First-principles data

According to MACE-MPA-0 (machine-learned potential), LaYAl2O6 in R32 has a lowest optical phonon at the zone centre (negative if imaginary) of -76.39 cm⁻¹.
According to MACE-MPA-0 (machine-learned potential), RbTe2O6 in Fd-3m (on the lattice of CsTe2O6) has a lowest optical phonon at the zone centre (negative if imaginary) of 38.06 cm⁻¹.
According to r²SCAN, Ta2WN3 in R32 has a lowest optical phonon at the zone centre (negative if imaginary) of 164.7 cm⁻¹.
According to PBEsol, LuAgZnP2 in P3m1 has a lowest optical phonon at the zone centre (negative if imaginary) of 85.27 cm⁻¹.
According to r²SCAN, rutile tin(IV) oxide has a lowest optical phonon at the zone centre (negative if imaginary) of 117.7 cm⁻¹.
At the r²SCAN+D3(BJ) level, NaHgP in P63mc shows a lowest optical phonon at the zone centre (negative if imaginary) of 22.04 cm⁻¹.
According to r²SCAN, Sr3Bi2O8 in R-3m has a lowest optical phonon at the zone centre (negative if imaginary) of -123.1 cm⁻¹.
At the PET-MAD-S 1.6 (machine-learned potential) level, NbWAl2N4 in P3m1 shows a lowest optical phonon at the zone centre (negative if imaginary) of 49.96 cm⁻¹.
According to PBE, omega-Nb in P6/mmm has a lowest optical phonon at the zone centre (negative if imaginary) of -167.8 cm⁻¹.
At the PBE level, ordered Sc0.75In0.25N in Pm-3m shows a lowest optical phonon at the zone centre (negative if imaginary) of 156.5 cm⁻¹ and a birefringence (extraordinary less ordinary index) of 0.000.
According to PET-OMAD-S+D3(BJ) (machine-learned potential), Ga6Te2Se3S in Cm has a lowest optical phonon at the zone centre (negative if imaginary) of 48.23 cm⁻¹.
At the PBE level, Al2Rh in P4/mmm (+6.75% shear strain between [100] and [001]) shows a lowest optical phonon at the zone centre (negative if imaginary) of 156.9 cm⁻¹.
At the PET-OMAD-S (machine-learned potential) level, ordered Sc0.5Ga0.5N in P3m1 (on the lattice of InGaN2) shows a lowest optical phonon at the zone centre (negative if imaginary) of 134.4 cm⁻¹.
At the PBEsol level, ordered Cd0.5Zn0.5S in P3m1 (-1% biaxial strain in the (0001) plane) shows a lowest optical phonon at the zone centre (negative if imaginary) of 49.99 cm⁻¹.
According to MACE-MPA-0 (machine-learned potential), Ca2PbSnO6 in C2/m has a lowest optical phonon at the zone centre (negative if imaginary) of -59.93 cm⁻¹.
At the MACE-MPA-0 (machine-learned potential) level, palladium ditelluride in P-3m1 (-2% uniaxial strain along [1-100]) shows a lowest optical phonon at the zone centre (negative if imaginary) of 64.00 cm⁻¹.
According to PBE+D3(BJ), CdCl2 in R-3m (+1.5% biaxial strain in the (0001) plane) has a lowest optical phonon at the zone centre (negative if imaginary) of 125.8 cm⁻¹, a mean electronic relative permittivity of 3.465, a long-wavelength refractive index (mean over directions) of 1.861 and a birefringence (extraordinary less ordinary index) of -0.175. Experiment gives unstrained CdCl2 (R-3m) a refractive index of 1.714 (at 589 nm, least principal value).
According to r²SCAN, diamond (carbon) (-0.5% biaxial strain in the (001) plane) has a lowest optical phonon at the zone centre (negative if imaginary) of 1332 cm⁻¹, a mean electronic relative permittivity of 5.764, a long-wavelength refractive index (mean over directions) of 2.401 and a birefringence (extraordinary less ordinary index) of 0.014. In experiments on unstrained C (Fd-3m), the electronic permittivity is 5.7. In experiments on unstrained C (diamond, Fd-3m), the refractive index is 2.419 (298 K). In experiments on unstrained C (graphite, P63/mmc), the size of the birefringence is 0.5 (single crystal).
At the CHGNet 0.3.0 (machine-learned potential) level, ordered Ge0.25Si0.75 in P3m1 (+3% biaxial strain in the (0001) plane, other dimensions held) shows a lowest optical phonon at the zone centre (negative if imaginary) of 70.19 cm⁻¹.
At the SevenNet-l3i5+D3(BJ) (machine-learned potential) level, AgCuCr2O4 in C2/m shows a lowest optical phonon at the zone centre (negative if imaginary) of 74.29 cm⁻¹.
According to PET-MAD-S 1.6 (machine-learned potential), chalcopyrite-type zinc tin antimonide (+1.6% uniaxial strain along [001]) has a lowest optical phonon at the zone centre (negative if imaginary) of 58.28 cm⁻¹.
According to PET-MAD-S 1.6 (machine-learned potential), SiGe in P3m1 (+1% biaxial strain in the (10-10) plane) has a lowest optical phonon at the zone centre (negative if imaginary) of 67.84 cm⁻¹.
At the SevenNet-l3i5+D3(BJ) (machine-learned potential) level, diarsenic tritelluride in C2/m shows a lowest optical phonon at the zone centre (negative if imaginary) of 35.30 cm⁻¹.
According to EAM (force field), Pd2Fe3 in I4/mmm has a lowest optical phonon at the zone centre (negative if imaginary) of 124.0 cm⁻¹.